Calculated properties

Calculations on hexagonal W₃NbS₈ (P6̄m2) with GFN1-xTB (tight binding) (remark: without LO-TO splitting) yield a highest Γ-point phonon frequency of 446 cm⁻¹.
With PBEsol, we obtain for orthorhombic Sn₂CGe (Pmm2) (remark: without LO-TO splitting) a highest Γ-point phonon frequency of 611 cm⁻¹.
With LDA, we obtain for tetragonal rutile tin dioxide (remark: without LO-TO splitting) a highest Γ-point phonon frequency of 745 cm⁻¹. In the lab, it shows a highest zone-centre phonon of 779.5 cm⁻¹ (rutile, powder, 80 K, Raman spectroscopy).
Calculations on trigonal InGa₄AlN₆ (P3m1) with PET-MAD-S 1.6 (machine-learned potential) (remark: without LO-TO splitting) yield a highest Γ-point phonon frequency of 773 cm⁻¹.
With LDA, we obtain for hexagonal TiO₂ (titanium dioxide) (P6₂22) (remark: without LO-TO splitting) a highest Γ-point phonon frequency of 1010 cm⁻¹. When TiO2 (rutile, P42/mnm) is measured, the highest zone-centre phonon is 826 cm⁻¹ (Raman-active B2g mode).
With rev-vdW-DF2, we obtain for Pb2SSe (Amm2) (remark: without LO-TO splitting) a highest Γ-point phonon frequency of 204 cm⁻¹.
With PET-OMAD-S (machine-learned potential), we obtain for rhombohedral Cd₂Mg₃S₃Se₂ (R3m) (remark: without LO-TO splitting) a highest Γ-point phonon frequency of 376 cm⁻¹.
Calculations on Pb2SeTe (R-3m) with PBE (remark: without LO-TO splitting) yield a highest Γ-point phonon frequency of 118 cm⁻¹.
With PBEsol, we obtain for orthorhombic MgAl₃ (Cmmm) (under biaxial strain of -1.5% in the (001) plane) (remark: without LO-TO splitting) a highest Γ-point phonon frequency of 344 cm⁻¹.
With MACE-MPA-0+D3(BJ) (machine-learned potential), we obtain for tetragonal Sn₂SiGeO₈ (I4̄) (remark: without LO-TO splitting) a highest Γ-point phonon frequency of 839 cm⁻¹.
Calculations on Ca4PNbS8 (C2/m) with PET-MAD-S 1.6 (machine-learned potential) (remark: without LO-TO splitting) yield a highest Γ-point phonon frequency of 379 cm⁻¹.
With PET-OMat-S+D3(BJ) (machine-learned potential), we obtain for BaSrTiSnO6 (Pmmm) (at 7.5 GPa) (remark: without LO-TO splitting) a highest Γ-point phonon frequency of 803 cm⁻¹.
With PET-OMat-S (machine-learned potential), we obtain for trigonal ZrCr₂MoN₄ (P3m1) (remark: not the ground state; without LO-TO splitting) a highest Γ-point phonon frequency of 638 cm⁻¹.
Calculations on rhombohedral InGa₃O₆ (R3) (uniaxially strained by +1.2% along [0001]) with PET-OMAD-S (machine-learned potential) (remark: without LO-TO splitting) yield a highest Γ-point phonon frequency of 639 cm⁻¹.
With GFN1-xTB (tight binding), we obtain for beta-tin Si (I41/amd) (+3% uniaxial strain along [110]) (remark: without LO-TO splitting) a highest Γ-point phonon frequency of 275 cm⁻¹. As measured, unstrained Si (Fd-3m) has a highest zone-centre phonon of 520 cm⁻¹ (Raman scattering).
With vdW-DF2, we obtain for In2GaAs3 (Imm2) (+6.75% shear strain between [001] and [100]) (remark: without LO-TO splitting) a highest Γ-point phonon frequency of 215 cm⁻¹.
With GFN1-xTB (tight binding), we obtain for monoclinic C₇Si₅ (C2) (remark: without LO-TO splitting) a highest Γ-point phonon frequency of 916 cm⁻¹.
Calculations on rhombohedral GeBi₂Te₄ (R3̄m) with GFN1-xTB (tight binding) (remark: without LO-TO splitting) yield a highest Γ-point phonon frequency of 182 cm⁻¹. Experiment gives it a highest zone-centre phonon of 159.8 cm⁻¹ (single crystal, 4 K, Raman scattering).
Calculations on cubic Hf₃SnO₈ (P4̄3m) with BLYP (remark: without LO-TO splitting) yield a highest Γ-point phonon frequency of 678 cm⁻¹.
With r2SCAN, we obtain for hcp aluminum (P6₃/mmc) (sheared by +4.5% between the [11̄00] and [112̄0] axes) (remark: without LO-TO splitting) a highest Γ-point phonon frequency of 340 cm⁻¹.
With SevenNet-l3i5 (machine-learned potential), we obtain for InBN2 (P3m1) (remark: without LO-TO splitting) a highest Γ-point phonon frequency of 1098 cm⁻¹.
Calculations on orthorhombic SnSi₅ (Imm2) with GFN1-xTB (tight binding) (remark: without LO-TO splitting) yield a highest Γ-point phonon frequency of 479 cm⁻¹.
With PBE, we obtain for LaScAl2O6 (Imm2) (remark: without LO-TO splitting) a highest Γ-point phonon frequency of 723 cm⁻¹.
Calculations on 1T-hafnium diselenide (P3̄m1) (-1.5% biaxial strain parallel to (0001), zero out-of-plane strain) with PBE+D3(BJ) (remark: without LO-TO splitting) yield a highest Γ-point phonon frequency of 226 cm⁻¹.
With PBE+D3, we obtain for an atomically thin sheet of GeSe₂ (germanium diselenide) (under an in-plane biaxial strain of +3.2%) (remark: without LO-TO splitting) a highest Γ-point phonon frequency of 278 cm⁻¹.
Calculations on Zn6CN2Te (Pmn21) with PET-MAD-S 1.6 (machine-learned potential) (remark: without LO-TO splitting) yield a highest Γ-point phonon frequency of 792 cm⁻¹.
Calculations on SnBi2Sb2Te7 (P-3m1) (at 1.5 GPa) with PET-OMat-S+D3(BJ) (machine-learned potential) (remark: without LO-TO splitting) yield a highest Γ-point phonon frequency of 165 cm⁻¹.
Calculations on tetragonal AgAlTe₂ (silver aluminum telluride) (I4̄2d) (uniaxially strained by +3% along [100]) with LDA (remark: without LO-TO splitting) yield a highest Γ-point phonon frequency of 313 cm⁻¹.
With PBE, we obtain for trigonal CSi₃ (P3m1) (remark: without LO-TO splitting) a highest Γ-point phonon frequency of 696 cm⁻¹.
With PET-OMat-S (machine-learned potential), we obtain for trigonal MnPtNi (P3m1) (remark: not the ground state; without LO-TO splitting) a highest Γ-point phonon frequency of 272 cm⁻¹.
With PET-MAD-S 1.6 (machine-learned potential), we obtain for Hf₂CSn MAX phase (remark: without LO-TO splitting) a highest Γ-point phonon frequency of 570 cm⁻¹.
With PBEsol, we obtain for rhombohedral MgZnO₂ (R3m) (remark: without LO-TO splitting) a highest Γ-point phonon frequency of 539 cm⁻¹.